crystal, space group, measured, theory, result
CdThAsN, #166, -, r2SCAN, closest Th–N contact distance 2.30 Å; closest Cd–As contact distance 2.62 Å
In4RhCa, #51, -, r2SCAN, C44 45.7 GPa; C55 41.7 GPa; C66 47.0 GPa
Ga2Au2ScSr, #164, -, r2SCAN, E_form -0.81 eV atom⁻¹
SrCaCu2F8, I-4, -, r2SCAN, bulk modulus B 75 GPa
PdCo2, #139, -, r2SCAN, average interband dielectric loss factor ε″ over the 800–2500 nm band 42
C22H30N12NiO8, P-1, -, r2SCAN+rVV10, mean atoms-in-molecules (AIM) charge on Ni 1.30 e; mean atoms-in-molecules (AIM) charge on C 0.58 e; mean atoms-in-molecules (AIM) charge on O -1.24 e; mean atoms-in-molecules (AIM) charge on N -0.92 e; mean atoms-in-molecules (AIM) charge on H 0.23 e
GaNi2Lu6, #71, -, r2SCAN, mean Lu Bader volume 20.0 Å^3; mean Ni Bader volume 23.9 Å^3; mean Ga Bader volume 33.5 Å^3
CsGeClF2, #11, -, r2SCAN+rVV10, closest Ge–F contact distance 1.83 Å; closest Ge–Cl contact distance 2.39 Å; closest Cs–F contact distance 3.04 Å
WVCe2N6, #14, -, r2SCAN, R at λ = 450 nm 43 %; R at λ = 550 nm 47 %; R at λ = 633 nm 47 %; R at λ = 650 nm 47 %
vacancy-ordered double perovskite SnK2Cl6, #225, volume = 27.64 Å³/atom (diffraction), r2SCAN+rVV10, atomic volume 26.8 Å^3/atom
BaCl2O8, #70, -, r2SCAN, electron DOS mass m_de 0.65 m0; CB effective density of states at 300 K 1.3e+19 cm⁻³; energy separation to the next conduction band 0.12 eV; hole effective mass m_h* 8.4 m0; effective hole mass for density of states calculations 12 m0; N_v at 300 K 9.9e+20 cm⁻³
ThSe2, Pnma, -, r2SCAN+rVV10, mean Th Bader volume 21.2 Å^3; mean Se Bader volume 27.6 Å^3
FrPbCl3, P4/mbm, -, HSE06, computed bandgap 2.86 eV
C10H8Cl2Cu2N2, #2, -, r2SCAN+rVV10, closest H–C contact distance 1.08 Å; closest N–C contact distance 1.33 Å; closest N–Cu contact distance 1.98 Å; closest Cu–Cl contact distance 2.14 Å
CaSrI4, #10, -, r2SCAN+rVV10, closest Ca–I contact distance 3.13 Å; closest Sr–I contact distance 3.26 Å
MoCrBa2O6, #139, -, HSE06, computed bandgap 1.22 eV